Simulation summary

Formula & Space group & observed & Functional & Remark & Result \\
\hline
ZnCdAl$_4$O$_8$ & F$\bar{4}$3m & - & PBE & doubtful & direction-averaged hole mass m$_h$ (harmonic mean) 0.884 m_e \\
Cu$_3$AlIn$_2$O$_6$ & C2/m & - & PBEsol & doubtful & direction-averaged hole mass m$_h$ (harmonic mean) 5.069 m_e \\
SrPbZr$_2$O$_6$ & P4mm & - & PBE & - & direction-averaged hole mass m$_h$ (harmonic mean) 0.636 m_e \\
Al$_5$InP$_5$As & R3 & - & PBE & - & direction-averaged hole mass m$_h$ (harmonic mean) 0.393 m_e; enthalpy of mixing ΔH$_{mix}$ from the R3 end members In$_6$P$_5$As and Al$_6$P$_5$As 5.984 meV/atom \\
ZrSnS$_4$ & P2/m & - & r2SCAN & doubtful: the gap is so narrow that the bands may be inverted & direction-averaged hole mass m$_h$ (harmonic mean) 0.640 m_e \\
K2PdCl4 & P4/mmm & - & LDA & doubtful & direction-averaged hole mass m$_h$ (harmonic mean) 2.585 m_e \\
Mg$_2$Zn$_2$Si$_4$P$_5$N$_3$ & P1 & - & PBE & - & direction-averaged hole mass m$_h$ (harmonic mean) 0.787 m_e; enthalpy of mixing ΔH$_{mix}$ from the P21 end members MgZnSi$_2$N$_4$ and MgZnSi$_2$P$_4$ 106.6 meV/atom \\
TaV$_2$NbO$_{10}$ & Amm2 & - & PBE & doubtful & direction-averaged hole mass m$_h$ (harmonic mean) 1.788 m_e \\
rhombohedral molybdenum(IV) sulfide & - & MoS2 (2H, P63/mmc): hole mass 0.8 m_e (in the basal plane, 20 K, ARPES) & LAK & - & direction-averaged hole mass m$_h$ (harmonic mean) 0.703 m_e \\
MgZnSe$_2$ & P3m1 & - & PBE+D3(BJ) & - & direction-averaged hole mass m$_h$ (harmonic mean) 0.336 m_e \\
Ga$_3$Al$_3$As$_4$P$_2$ & P1 & - & PBEsol & - & direction-averaged hole mass m$_h$ (harmonic mean) 0.202 m_e; arithmetic mean of the Voigt and Reuss shear moduli 43.67 GPa; Hill Young's modulus E$_H$ 109.9 GPa; maximum phonon frequency at Γ (simulation cell) 423.6 cm-1; enthalpy of mixing ΔH$_{mix}$ from the Cm end members GaAlAs$_2$ and GaAlP$_2$ 0.849 meV/atom; Poisson's ratio (Voigt–Reuss–Hill average) 0.258 \\
Sr$_4$HfZrTi$_2$O$_{12}$ & Pmm2 & - & r2SCAN & doubtful & direction-averaged hole mass m$_h$ (harmonic mean) 1.346 m_e \\